[r2SCAN] CaNi4Si2 (space group I4/mcm), (101) surface, 7.6 Å film: ⟨d_NN⟩ = 2.377 Å, slab thickness d between the centres of the outermost atoms = 7.027 Å, closest atom–atom distance = 2.272 Å
[r²SCAN+SOC] orthorhombic Ru3GaAl2 (space group Cmmm): volume = 13.3 Å³ per atom
[HSE06] orthorhombic LaIrIn4 (0 0 1) surface (space group Pmma), 14.9 Å film: vacuum work function = 3.39 eV
[HSE06] Cs2RbScF6 (space group Fm-3m), (110) surface, 9.9 Å film: theoretical lowest direct bandgap = 7.121 eV
[PBEsol] PtCu2, (001) film, about 11 Å thick, with Ni for the outermost Cu: electronic density of states near the Fermi level (within about 0.2 eV) = 1.198 states/eV per atom, spin polarization near E_F = -54.10 %, largest atomic spin magnetic moment = 0.570 μB
[r2SCAN] orthorhombic Ag7Zn2Ga2 (space group Imm2): a = 4.358 Å, length of lattice vector b = 11.80 Å, unit-cell parameter c = 7.137 Å, crystal density = 9.275 g/cm³, ⟨d_NN⟩ = 2.686 Å, closest atom–atom distance = 2.656 Å
[HSE06] monoclinic Sc3Ta2NbC6 (0 1 0) surface (space group C2/m), 14.3 Å film: theoretical bandgap = 0.00 eV
[PBEsol+D3] trigonal MgCd2S3 (space group P3m1): theoretical largest E_g near the Fermi energy = 1.361 eV, theoretical occupied-unoccupied gap = 1.361 eV
[PET-OMAD-S+D3(BJ) (machine-learned potential)] hexagonal YH3O3 (space group P6_3/m): volume = 8.2 Å³ per atom; vs lab value: volume = 8.59 Å³/atom (diffraction)
[PBEsol] tetragonal Ti2Ga3 (1 1 0) surface (space group P4/m), 13.2 Å film: surface energy = 2.19 J m-2
[r2SCAN] trigonal Yb2CN2O2 (space group P-3m1), silicon-for-carbon substitution, 1 in 4: electronic density of states near the Fermi level (within about 0.4 eV) = 2.797 states/eV per atom
[PBEsol] KLaTa2O6 (space group Fm-3m): Poisson's ratio (Voigt–Reuss–Hill average) = 0.325
[HSE06] orthorhombic MgCd2Se3 (0 1 0) surface (space group Imm2), 19.2 Å film: electron affinity χ = 4.18 eV
[PBEsol] Co2Cu5 (space group C2/m), (100) surface, 8.2 Å film: vacuum work function = 4.79 eV
[LDA] tetragonal Ba2CoN2 (space group I4/mmm): volume = 19.8 Å³ per atom
[HSE06] monoclinic Sr2MgCd3Sb2Bi2 (space group Cm): theoretical bandgap = 0.57 eV